Calculated properties

r²SCAN gives BaPb [P-1] a volume per atom of 38.3 Å³/atom.
rev-vdW-DF2 gives VSn2Se6 [C2/m] (+1% [010] uniaxial strain) a volume per atom of 24.1 Å³/atom.
rVV10 gives SnTe2 [R-3m] a volume per atom of 33.1 Å³/atom.
LDA predicts that Xe [P63/mmc] (at 8 GPa) has a volume per atom of 34.3 Å³/atom.
rev-vdW-DF2 gives MoTiSe2Te2 [P3m1] (pressurized to 1.5 GPa) a volume per atom of 22.6 Å³/atom.
r²SCAN gives NaBaLaBr6 [P3] ((0001) biaxial strain, ε = +0.5%) a volume per atom of 30.9 Å³/atom.
HSE06 predicts that NiCr2TiO6 [R3] has a volume per atom of 9.8 Å³/atom.
rSCAN predicts that A15 V3Ge [Pm-3n] has a volume per atom of 13.3 Å³/atom. In the lab, it shows a volume of 13.69 Å³/atom (diffraction).
GGA-PBEsol gives V2NbGa2 [P4/mbm] (-1.6% uniaxial strain along [110]) a volume per atom of 14.5 Å³/atom.
GGA-PBEsol predicts that Co3NiAl2 [Cm] ((100) biaxial strain, ε = -1.6%) has a volume per atom of 11.2 Å³/atom.
r²SCAN+rVV10 gives PbClI [Pnma] (remark: doubtful: two programs disagree under rev-vdW-DF2) a volume per atom of 30.2 Å³/atom.
GGA-PBEsol predicts that Zr2PdCu [P4/mmm] (-1% [110] uniaxial strain) has a volume per atom of 17.4 Å³/atom.